Simulation summary

| Crystal | Space group | Case | measured | Method | Remark | Result |
|---|---|---|---|---|---|---|
| ScAl₅N₆ (scandium aluminum nitride) | P3m1 | - | - | DFT (PBEsol) | - | mean atomic volume 11.1 Å³ per atom |
| SrMg2As2 | P-3m1 | - | - | WC | - | calculated energy band gap 1.27 eV |
| TiHfC₂ (titanium hafnium carbide) | P6₃mc | - | - | PET-OMat-S (machine-learned potential) | - | lowest optical-branch frequency at the BZ center (negative for an imaginary mode) 92.07 cm-1 |
| WMo intermetallic | R3 | ε_biax = -3.6% in the (101̄0) plane, all other strains zero | - | DFT (PBEsol) | - | electronic DOS in a window of about ±0.2 eV centered on the Fermi energy 0.537 states/eV per atom; strain energy 95.99 meV/atom; average in-plane normal stress (+ tensile, − compressive) -28.87 GPa |
| CoCuIn intermetallic | P6₃/mmc | - | - | MACE-MPA-0 (machine-learned potential) | - | c44 32.51 GPa |
| EuMn2CoGa2 | P6/mmm | - | - | PBE+U | - | mean atomic volume 17.1 Å³ per atom |
| MgBe₂N₂ (magnesium beryllium nitride) | P3̄m1 | - | - | HSE06@PBE | - | calculated energy band gap 5.56 eV |
| NbMoSe2S2 | P3m1 | -1% uniaxial strain along [1-100] | - | GFN1-xTB (tight binding) | - | mean atomic volume 17.8 Å³ per atom |
| CaNaO2 | P4/mmm | - | - | DFT (PBE) | - | ΔEf -1.79 eV per atom |
| InGaPSb | Pmm2 | - | - | DFT (PBEsol) | - | lowest optical-branch frequency at the BZ center (negative for an imaginary mode) 50.70 cm-1 |
| BaAlPb intermetallic | P6̄m2 | - | - | PET-MAD-S 1.6 (machine-learned potential) | - | B0 36 GPa |
| Zr2AgCuSi4 | P-4m2 | +1% uniaxial strain along [110] | - | DFT (PBE) | - | electronic DOS in a window of about ±0.2 eV centered on the Fermi energy 0.402 states/eV per atom |
| PbFBr | P4/nmm | keeping the PbFCl lattice | - | DFT (PBE) | - | calculated energy band gap 2.66 eV |
| Ta₂TiC₃ (tantalum titanium carbide) | Immm | - | - | SevenNet-0 (machine-learned potential) | - | mean atomic volume 10.9 Å³ per atom |
| ZrSiO₄ | Cmmm | - | ZrSiO4 (α, I41/amd): formation enthalpy = -2031.2 kJ/mol, or -3.5087 eV/atom (298 K) | AM05 | doubtful: it includes the strain energy of another functional's geometry | ΔEf -2.83 eV per atom |
| TmNiP (thulium nickel phosphide) | F4̄3m | - | - | r2SCAN meta-GGA | - | total magnetic moment per atom 0.65 μB per atom |
| GeSi₂N₄ | Cc | -0.5% uniaxial deformation along [010] | - | GFN1-xTB (tight binding) | doubtful | hole effective mass mh* harmonically averaged over directions 2.759 mₑ |
| In₂AsSb | P4̄m2 | (100) in-plane biaxial strain of -2.25% | - | DFT (PBE) | - | mean atomic volume 32.1 Å³ per atom |
| fcc Au | - | - | volume = 16.96 Å³/atom (diffraction) | r2SCAN meta-GGA | - | mean atomic volume 17.6 Å³ per atom |
| Ba5In4S7Te4 | Imm2 | +2% biaxial strain in the (001) plane, other dimensions held | - | MACE-MPA-0+D3(BJ) (machine-learned potential) | - | strain energy 6.639 meV/atom; average in-plane normal stress (+ tensile, − compressive) 1.589 GPa |
| Ba₃WSe₆ (barium tungsten selenide) | Fm3̄m | - | - | r2SCAN meta-GGA | - | crystal density 5.388 g/cm³; average nearest-neighbour interatomic distance 2.820 angstrom; a-axis lattice constant 10.97 angstrom; average distance from the Se site to its first coordination shell 2.490 angstrom |
| Ba₂MnMoO₆ (barium manganese molybdenum oxide) | Fm3̄m | (001) in-plane biaxial strain of +4.5% | - | PW91 | - | total magnetic moment per atom 0.41 μB per atom |
| Ti₂TaNbAl₁₂ intermetallic | Pmmm | - | - | DFT (PBEsol) | - | ΔEf -0.39 eV per atom |
| w-AlN | - | - | band gap = 6.2 eV (2H, direct) | HSE06 hybrid DFT | - | calculated lowest direct bandgap 5.359 eV |